DFT results

HgMnSeTe (11$\bar{2}$0) (P3m1), thickness t = 4.4 Å; LDA (remark: not the ground state); net moment: 1.25 μB per atom
Ni2Cl3Br (C2/m); PBE (remark: doubtful); mean electron mass: 1.32 electron masses
NbFeSb (F-43m), (110) surface, 10.5 Å film; PBE (remark: doubtful); work function: 4.08 eV
α-cadmium sulfate; PBE; volume: 13.1 Å³ per atom [experiment: volume 12.12 Å³/atom (diffraction)]
L12 Ni$_3$Mn (Pm$\bar{3}$m); PBEsol; density of states within about 0.2 eV of the Fermi level: 1.073 states/eV per atom; mean Fermi velocity: 2.517 10⁵ m/s; spin polarisation near the Fermi level: 8.79 %; largest spin moment on one atom: 3.002 μB [experiment: ordered moment 3.2 μB (for Mn, ordered alloy)]
Ga2Al2As3Sb (R3m), (11-20) surface, 10.4 Å film; HSE06; computed smallest direct gap: 1.429 eV
Zr2SiGe3 (Cm); PBEsol; volume: 17.4 Å³ per atom
ZrO$_2$, (100)-oriented slab, ~7 Å thick; HSE06@PBE; computed band gap: 5.45 eV
BaPbO3 (Imma); r2SCAN; lattice constant a: 6.053 Å; lattice constant b: 8.547 Å; lattice constant c: 6.128 Å [experiment: a = 6.02, b = 6.063, c = 8.501 Å (orthorhombic distorted perovskite, ceramic, 300 K, Ibmm setting, X-ray powder diffraction, on the paper's own axes)]
NiCoGeSi, (001)-oriented slab, ~9 Å thick, indexed on the ordered crystal's axes, outermost Co replaced by Pt; r2SCAN; density of states within about 0.2 eV of the Fermi level: 0.445 states/eV per atom
Ge$_2$STe (010) (Cm), thickness t = 9.9 Å; PBEsol; surface energy: 0.38 J/m²
TaTiRu2 (P4/mmm), (110) surface, 4.4 Å film; PBE; mean distance to the nearest neighbour: 2.565 Å; distance between the film's outermost nuclei: 2.169 Å; shortest distance between two atoms: 2.562 Å
In4SeS3 (Pm); PBEsol; longitudinal speed of sound in a polycrystal: 3.272 km/s; transverse speed of sound in a polycrystal: 1.900 km/s; elastic Debye temperature: 218.4 K
SnGeSe2 (P21/m), sheet, 2 layers; GLLB-SC; computed smallest direct gap: 1.450 eV
Zr$_4$Sr$_3$BaO$_{12}$ (Im$\bar{3}$m); rigid-ion Morse (force field); highest zone-centre vibration of the computed cell: 911.2 cm⁻¹
CdHgSTe (R3m), (11-20) surface, 4.4 Å film; PBE+D3; ionization potential: 5.51 eV